Simulation summary

Task: estimate the r2SCAN meta-GGA result for monoclinic Gd2Si2O7 in #14.
Answer: volume 13.3 Å³/atom
Experimentally, Gd2Si2O7 (P-1) has a volume of 12.29 Å³/atom (diffraction).

Task: estimate the r2SCAN meta-GGA result for orthorhombic Sr3Hf2O7 in #68.
Answer: volume 14.6 Å³/atom

Task: estimate the r2SCAN+rVV10 result for tetragonal In2GeTe4 in #82.
Answer: volume 36.1 Å³/atom

Q: What does r2SCAN+rVV10 give for orthorhombic Sr2ZnSbP in #36?
A: The volume is 28.8 Å³/atom.